First-principles data

EV93 predicts that SrCa2As2 (P-3m1) has a computed E$_{g}$^dir of 2.218 eV.
DFT-HSE06 predicts that trigonal thallous selenide (P-3m1, No. 164) (lattice parameters set to In$_{2}$Se values) (remark: without LO-TO splitting) has a highest optical phonon frequency at Γ of 116 1/cm.
rVV10 predicts that rhombohedral CuSiTe$_{3}$ (R-3, No. 148) has a cell volume per atom of 26.8 Å³ per atom.
DFT-r2SCAN predicts that tetragonal YFe$_{2}$GeSi (I4mm, No. 107) ((001) plane strained biaxially by +0.75%) (remark: doubtful: it relaxed to a cell whose proportions differ from the given one's by over 8%) has a DOS within ~0.2 eV of E$_{F}$ of 0.300 states/eV per atom, a spin polarization P close to the Fermi level of 3.03 %, a largest local magnetic moment (spin contribution) of 2.719 μB, a ΔE vs. the undeformed cell of 1.316 meV per atom and an avg. in-plane stress (+ = tension) of 1.704 GPa.
DFT-PBEsol predicts that cubic Ti$_{3}$PbB (Pm-3m, No. 221) has a DOS within ~0.2 eV of E$_{F}$ of 0.743 states/eV per atom, a G$_{Hill}$ of 83.07 GPa, a modulus of elasticity (Hill average) of 206.4 GPa, an elastic stiffness coefficient c$_{11}$ of 283.8 GPa, an elastic stiffness coefficient c$_{12}$ of 58.07 GPa and an elastic stiffness coefficient c$_{44}$ of 67.55 GPa.
HISS+SOC predicts that trigonal LaScCu2O4 (P-3m1) has a computed E$_{g}$^dir of 4.211 eV.
DFT-r2SCAN predicts that tetragonal VNb$_{2}$Mn$_{3}$ (P4/mmm, No. 123) (lattice parameters set to TaNb$_{2}$Mn$_{3}$ values) has a DOS within ~0.2 eV of E$_{F}$ of 0.309 states/eV per atom.
DFT-r2SCAN predicts that rhombohedral V$_{3}$Mo$_{3}$Ni$_{2}$ (R32, No. 155) (remark: without LO-TO splitting) has a highest optical phonon frequency at Γ of 310 1/cm.
DFT-r2SCAN gives rhombohedral Hg$_{7}$Se$_{6}$Te (R3m, No. 160) (at p = 1 GPa) a cell volume per atom of 29.8 Å³ per atom.
DFT-PBEsol predicts that monoclinic YK$_{2}$BiSeS$_{3}$ (Pm, No. 6) (remark: doubtful) has a harmonic average of the effective mass of holes over crystal directions of 0.600 m0.
DFT-PBEsol gives trigonal magnesium germanium nitride (P3m1, No. 156) a cell volume per atom of 12.0 Å³ per atom.
SCAN+rVV10 gives monoclinic lutetium pyrogermanate (C2/m, No. 12) an average electron effective mass of 0.40 m0.
r2SCAN+SOC gives PtAu5 (C2/m) a computed E$_{g}$ of 0.00 eV.
DFT-HSE06 gives hexagonal Ti$_{3}$Ir$_{2}$PdAl$_{3}$ (P-62m, No. 189) a computed E$_{g}$ of 0.00 eV.
DFT-PBEsol predicts that cassiterite (stannic oxide) (applied [100]–[001] shear of +4.5%) has a ΔE vs. the undeformed cell of 6.847 meV per atom and a stress in shear of 3.966 GPa.
DFT-r2SCAN gives triclinic ordered Mg$_{0.5}$Hg$_{0.5}$SiAs$_{1.5}$P$_{0.5}$ (P1, No. 1) an average electron effective mass of 0.14 m0.
DFT-PBEsol predicts that famatinite-type Cu$_{3}$AsSe$_{4}$ has a cell volume per atom of 21.0 Å³ per atom.
In experiments on LaNi2P2 (I4/mmm) at ambient pressure, the volume is 15.47 Å³/atom (diffraction). DFT-PBEsol predicts that tetragonal LaNi$_{2}$P$_{2}$ (I4/mmm, No. 139) (at p = 5 GPa) has a cell volume per atom of 14.4 Å³ per atom.
PET-OMAD-S (machine-learned potential) predicts that monoclinic calcium pyroniobate (C2/m, No. 12) has a lowest optical-branch frequency at the BZ center (negative for an imaginary mode) of 82.39 1/cm, an average κ$_{L}$ at room temperature of 4.425 W/(m·K) and a directionally averaged lattice thermal conductivity at room temperature without isotope scattering of 4.432 W/(m·K).
DFT-r2SCAN gives tetragonal TaAsO$_{5}$ (P4/nmm, No. 129) an average electron effective mass of 0.89 m0.
rVV10 predicts that cubic ScYIr$_{4}$ (F-43m, No. 216) has a ΔE$_{f}$ of -0.77 eV/atom.
DFT-PBEsol predicts that trigonal MoSi$_{5}$Ge$_{6}$ (P3m1, No. 156) has a ΔE$_{f}$ of 0.26 eV/atom.
r2SCAN+D3(BJ)-ATM gives tetragonal AgCd$_{2}$AlTe$_{4}$ (I-42m, No. 121) (at p = 6 GPa) a relative permittivity ε$_{r}$ (electronic contribution, averaged over directions) of 7.525 and a mean long-wavelength refractive index of 2.743.
PET-OMat-S (machine-learned potential) predicts that orthorhombic LaYRhCu (Amm2, No. 38) (remark: without LO-TO splitting) has a highest optical phonon frequency at Γ of 168 1/cm.
PET-OMAD-S (machine-learned potential) predicts that Ag5Pd (P-62m) (remark: without LO-TO splitting) has a highest optical phonon frequency at Γ of 179 1/cm.
Experimentally, unstrained AgIn2 (I4/mcm) has a volume of 22.17 Å³/atom (diffraction). DFT-r2SCAN gives phi-AgIn$_{2}$ (I4/mcm, No. 140) ((001) plane strained biaxially by -2%) a cell volume per atom of 22.0 Å³ per atom.
MACE-MPA-0 (machine-learned potential) predicts that rhombohedral InGa$_{3}$BP$_{5}$ (R3m, No. 160) has a cell volume per atom of 20.1 Å³ per atom.
Measurements on unstrained NbO (cubic, Pm-3m) find a density of 7.3 g/cm³ (theoretical density). Measurements on unstrained NbO (vacancy-ordered rocksalt (NbO), Pm-3m) find a = 4.21 Å. DFT-r2SCAN predicts that cubic niobium monoxide (Pm-3m, No. 221) ([111] axis strained uniaxially by -0.5%) has a cell length a of 4.215 Å, a density ρ of 7.243 g/cm3, a mean nearest-neighbour distance of 2.108 Å, a smallest first-neighbour distance of oxygen of 2.108 Å, a largest O–ligand distance in the first coordination shell of 2.108 Å and a mean ε$_{trans}$ of 0.150 %.
DFT-r2SCAN predicts that trigonal ZrTaAlC (P-3m1, No. 164) has a DOS within ~0.2 eV of E$_{F}$ of 0.322 states/eV per atom and a total energy with respect to the P63mc structure of 41.32 meV per atom.
DFT-r2SCAN gives L12 titanium trialuminide (applied [110]–[001] shear of +3%) a DOS within ~0.2 eV of E$_{F}$ of 0.552 states/eV per atom, a mean magnitude of the group velocity on the Fermi surface of 5.348 10⁵ m/s, a ΔE vs. the undeformed cell of 3.850 meV per atom and a stress in shear of 2.675 GPa.
DFT-r2SCAN gives tetragonal SrCuPF (P4/nmm, No. 129) (remark: without LO-TO splitting) a highest optical phonon frequency at Γ of 314 1/cm.
DFT (LDA) gives ZrTiSe6 (Pm) a cell volume per atom of 21.2 Å³ per atom.